Task: estimate the r2SCAN result for Hf3GeO8 (P-42m) (at the lattice parameters of Hf3ZrO8) (remark: doubtful: two programs disagree under PBEsol).
Answer: static dielectric constant ε0 22

Task: estimate the rev-vdW-DF2 result for a 2D sheet of GeSb2Se4.
Answer: ΔEf -0.2 eV/atom

Q: What does HSE06 give for GaInSc2O6 (R3) (+0.5% equibiaxial strain in (0001))?
A: The calculated energy gap is 4.6 eV.

Q: What does HSEsol give for MnGeN2 (P3m1) (remark: not the ground state)?
A: The magnetic moment per atom is 1.2 μB/atom.

Task: estimate the HSE06@PBE result for HfSiC2 (P3m1) (-3% biaxial strain in the (0001) plane).
Answer: calculated Eg^dir 1.614 eV

Q: What does PBE give for LiHFePO5 (P-1) (no spin)?
A: The volume is 9 Å3/atom.
Experimentally, LiHFePO5 (P-1) has a volume of 9.71 Å³/atom (293 K, diffraction).

Task: estimate the LDA+U result for FeBiO3 (R3c) (+1.5% equibiaxial strain in (0001)) (remark: not the ground state).
Answer: largest single-site spin moment (m_max) 4.144 Bohr magnetons
Experimentally, unstrained FeBiO3 (rhombohedrally distorted perovskite, R3c) has an ordered moment of 4.11 μB (single crystal, for Fe).

Task: estimate the PBE result for NiTb2Si2 (C2/m).
Answer: ΔEf -0.8 eV/atom